cesium thallium bismuth fluoride (CsTl₂BiF₆) in R3, no. 146 | LDA | calculated band gap 3.84 eV
MoSbBi in I4/mmm, no. 139, +0.5% biaxial strain in the (001) plane | r2SCAN+D3(BJ) | calculated band gap 0.00 eV
lanthanum yttrium thallium selenide (La₂YTl₃Se₆) in C2/m, no. 12 | M06-SX | calculated band gap 2.14 eV
VWS₃Se in P3m1, no. 156 | HSE06+D3(BJ) (remark: doubtful) | calculated band gap 0.25 eV
scandium selenide (Sc₂Se₃) in Immm, no. 71, +1% uniaxial strain along [010] | HSE06 | calculated band gap 1.51 eV [lab value: unstrained Sc2Se3 (Fddd): band gap 2.13 eV]
barium tantalum fluoride (BaTa₂F₆) in P3̄1m, no. 162 | HISS+SOC | calculated band gap 0.60 eV
Hf₃TiCN₃ in Pm3̄m, no. 221 | HSE06 | calculated band gap 0.00 eV
1T-VS2 in P-3m1 | HSE06+D3(BJ) (remark: doubtful) | calculated band gap 0.30 eV
RbAuClF₂ in C2/m, no. 12 | HSE06 | calculated band gap 2.61 eV
MgCd3Zn2Se6 in P3m1, +2.4% biaxial strain in the (11-20) plane, other dimensions held | DD-r2SCANH | calculated band gap 2.07 eV
r-BN in R3m | HSE06 | calculated band gap 5.37 eV [lab value: optical gap 5.95 eV (3-layer polytype, 8 K, micro-photoluminescence)]
NbPd2 in Immm, -2% biaxial strain in the (100) plane | HSE06 | calculated band gap 0.00 eV
beryllium cadmium selenide (BeCdSe₂) in P4̄m2, no. 115 | HSE06 | calculated band gap 2.51 eV
lithium mercury telluride (Li₂HgTe₂) in I4/mmm, no. 139 | HSEsol | calculated band gap 0.84 eV
Mn-Ru-Ga compound MnRu₄Ga₃ in R3̄m, no. 166, on the lattice of MnCo4Ga3 | PBEsol+DMFT | calculated band gap 0.00 eV
strontium palladium arsenide (SrPdAs) in P6₃/mmc, no. 194 | rSCAN | calculated band gap 0.00 eV
ordered CuAlSe₁.₅Te₀.₅ in C2, no. 5 | r2SCANh+SOC | calculated band gap 1.99 eV
Zr-Au-Ga compound ZrAuGa in F4̄3m, no. 216, +1.5% uniaxial strain along [001], other dimensions held | DD-PBE0 | calculated band gap 0.71 eV
ordered MgSi₀.₅Ge₀.₅N₂ in Pc, no. 7 | PBEsol | calculated band gap 3.39 eV
AgZnInTe2Se in P1 | HSE06 | calculated band gap 0.98 eV
nickel copper germanide (Ni₂Cu₂Ge) in P3̄m1, no. 164 | HSE06 | calculated band gap 0.00 eV
K6Au2IBr3 in C2 | HSE06 | calculated band gap 3.81 eV
indium sulfide (InS) in R3m, no. 160, on the lattice of InSe | HSE06+D3(BJ) | calculated band gap 1.31 eV [lab value: unstrained InS (Pnnm): band gap 1.9 eV (single crystal, 300 K, optical measurements)]
tetradymite-type Bi₂Se₂Te, +2.4% shear strain between [1-100] and [11-20] | DD-r2SCANH | calculated band gap 1.18 eV [lab value: unstrained Bi2Se2Te (alloy, R-3m): band gap 0.25 eV (ARPES at 10-80 K)]